Simulation summary

La3Cs2SbTe4 in R-3m / a learned potential, at 300 K with vibrations, on a structure that the potential relaxed and DFT didn't / finite-temperature volume V at 300 K (MLIP, vibrations included): 40.70 Å^3/atom
Sc2CF2 in R-3m / a learned potential, at 300 K with vibrations, on a structure that the potential relaxed and DFT didn't / finite-temperature volume V at 300 K (MLIP, vibrations included): 13.37 Å^3/atom
V8O in P42/mnm / a learned potential, at 300 K with vibrations, on a structure that the potential relaxed and DFT didn't / finite-temperature volume V at 300 K (MLIP, vibrations included): 12.76 Å^3/atom
Rb5I3BrCl in R3m / a learned potential, at 300 K with vibrations, on a structure that the potential relaxed and DFT didn't / finite-temperature volume V at 300 K (MLIP, vibrations included): 44.71 Å^3/atom
BeFe2(TeO3)4 in I-42d / a learned potential, at 300 K with vibrations, on a structure that the potential relaxed and DFT didn't / finite-temperature volume V at 300 K (MLIP, vibrations included): 15.07 Å^3/atom
defect chalcopyrite In2CdTe4 in I-4 / a learned potential, at 300 K with vibrations, on a structure that the potential relaxed and DFT didn't / finite-temperature volume V at 300 K (MLIP, vibrations included): 34.53 Å^3/atom; vs experiment: volume 34.10 Å³/atom (diffraction)
NbSmO4 in I41/amd / a learned potential, at 300 K with vibrations, on a structure that the potential relaxed and DFT didn't / finite-temperature volume V at 300 K (MLIP, vibrations included): 15.23 Å^3/atom
DyLi3S3 in Pm / a learned potential, at 300 K with vibrations, on a structure that the potential relaxed and DFT didn't / finite-temperature volume V at 300 K (MLIP, vibrations included): 19.54 Å^3/atom
Cs2AsF5 in I4mm / a learned potential, at 300 K with vibrations, on a structure that the potential relaxed and DFT didn't / finite-temperature volume V at 300 K (MLIP, vibrations included): 22.92 Å^3/atom
MoZnO4 in Fd-3m / a learned potential, at 300 K with vibrations, on a structure that the potential relaxed and DFT didn't / finite-temperature volume V at 300 K (MLIP, vibrations included): 13.16 Å^3/atom; vs experiment: MoZnO4 (P-1): volume 14.27 Å³/atom (diffraction)
PtKRbC2 in P21/m / a learned potential, at 300 K with vibrations, on a structure that the potential relaxed and DFT didn't / finite-temperature volume V at 300 K (MLIP, vibrations included): 24.90 Å^3/atom
Mn16O31 in Fmm2 / a learned potential, at 300 K with vibrations, on a structure that the potential relaxed and DFT didn't / finite-temperature volume V at 300 K (MLIP, vibrations included): 9.55 Å^3/atom